Computed values

Formula & Symmetry & System & Method & Remark & Result & experiment \\
\hline
Sc$_2$In$_2$AlN$_5$ & R-3m & - & PBEsol & - & formation enthalpy -0.98 eV per atom & - \\
TlGa$_3$Al$_2$As$_6$ & P3m1 & - & GFN1-xTB (tight binding) & - & volume per atom 24.8 Å³ per atom & - \\
YScCu$_2$Te$_4$ & P2/m & - & RS-DDH+SOC & - & theoretical band gap 0.42 eV & - \\
Hf3SSe4Te & P3m1 & +1% uniaxial strain along [11-20], other dimensions held & r²SCAN+D3(BJ) & without LO-TO splitting & highest optical phonon frequency at Γ 295 1/cm & - \\
CsYSnCl$_6$ & P312 & -1.5% isotropic strain within the (0001) plane & PBEsol & - & mean high-frequency relative permittivity 2.929; isotropically averaged refractive index n(λ → ∞) 1.712; linear birefringence (e-ray index minus o-ray index) -0.169 & - \\
Ga$_3$AlAsSb$_3$ & Pmm2 & -2.4% isotropic strain within the (100) plane & PBEsol & - & volume per atom 26.2 Å³ per atom & - \\
KCuO & I4/mmm & - & MACE-MPA-0 (machine-learned potential) & - & formation enthalpy -1.09 eV per atom & - \\
KCu$_2$VO$_4$ & I-42m & - & PBEsol & - & conduction-band effective mass 0.96 m_0 & - \\
Cu$_2$InGaS$_4$ & I-4 & - & DSH & - & theoretical band gap 2.31 eV & - \\
Pb$_6$SSe$_4$Te & P3m1 & - & HSE06 & - & formation enthalpy -0.57 eV per atom & - \\
ZrSi2O6 & C2/m & - & MACE-MPA-0 (machine-learned potential) & - & compression modulus 213 GPa & - \\
Fe$_2$SnSi$_3$ & I4mm & - & AM05 & doubtful: it includes the strain energy of another functional's geometry & formation enthalpy -0.29 eV per atom & - \\
Ti & Pm-3n & - & r²SCAN & - & DOS near E$_F$ (about ±0.2 eV) 1.442 states/eV per atom; spin polarisation of the electronic states near the Fermi level -31.74 %; maximum spin magnetic moment on a single atom 0.794 μ_B & - \\
VRu2Si & Fm-3m & at 7.5 GPa & PET-OMat-S (machine-learned potential) & not the ground state & volume per atom 12.7 Å³ per atom & - \\
L12 TaIr3 & Pm-3m & at 2 GPa & TM & - & volume per atom 14.6 Å³ per atom & TaIr3 (Pm-3m) at ambient pressure: volume = 14.70 Å³/atom (diffraction) \\
MnReGa$_2$Si$_2$ & Imma & - & SOGGA11 & - & volume per atom 13.8 Å³ per atom & - \\